Lu₄NbTl₃ (I4/mcm, No. 140)
functional: r²SCAN
largest atomic magnetic moment: 0.37 μ_B
J_s: 0.06 T
magnitude of the spin polarisation of the Fermi-level density of states: 5 %
E(lowest non-FM order) − E(FM): 1 meV per magnetic atom

Cs2CaYBr6 (R3m)
functional: r²SCAN
enthalpy of formation: -2.1 eV atom⁻¹

Na2OsTaO6 (C2/m)
functional: r2SCAN+rVV10
enthalpy of formation: -2.2 eV atom⁻¹

PbSO₄ (I4̄2m, No. 121)
functional: r²SCAN
total magnetic moment per atom: 0.0 μ_B/atom

BaNiSiO4 (Pna21)
functional: r2SCAN+U
enthalpy of formation: -2.7 eV atom⁻¹

NiAs-type NiBi
functional: r²SCAN
total magnetic moment per atom: 0.0 μ_B/atom

Co2BeGe2 (Pnma)
functional: r²SCAN
D_calc: 7.84 g/cm^3
formation energy with respect to competing phases: 82 meV per atom
cohesive energy: 4.27 eV atom⁻¹
DOS at E_F: 0.44 per eV per atom

Ag₂Fe₃O₂F₇ (Ima2, No. 46)
functional: r2SCAN+U
largest atomic magnetic moment: 3.84 μ_B
J_s: 0.00 T
E(lowest non-FM order) − E(FM): -247 meV per magnetic atom

α-Fe₂O₃, transition: Néel
functional: r2SCAN+U fit to orders, Monte Carlo
antiferromagnetic ordering temperature T_N by total-energy mapping: 783 K
lab value: Néel temperature 948 K (α, weak ferromagnetism)

Mo2Tc3N3 (P-6m2)
functional: r²SCAN
total magnetic moment per atom: 0.0 μ_B/atom

ordered NiGe₀.₅Si₀.₅ (P2₁/m, No. 11)
functional: GGA-PBE
average volume per atom: 13 A^3/atom

PrRu3Si2 (P6/mmm)
functional: GGA-PBE
remark: 4f moments left out
total magnetic moment per atom: 0.0 μ_B/atom

EuTl₃ (Pm3̄m, No. 221)
functional: GGA-PBE
average volume per atom: 30 A^3/atom
lab value: volume 26.26 Å³/atom (diffraction)

BeO (Fm3̄m, No. 225)
functional: HSE
theoretical minimum vertical gap between the valence and conduction bands: 10.83 eV
D_calc: 3.54 g/cm^3
lab value: BeO (P63mc): band gap 10.6 eV; BeO (wurtzite, P63mc): density 3.03 g/cm³

SrTcSi (P4/nmm, No. 129)
functional: GGA-PBE
enthalpy of formation: -0.3 eV atom⁻¹

BaAgO₂ (P4/mmm, No. 123)
functional: GGA-PBEsol
total magnetic moment per atom: 0.0 μ_B/atom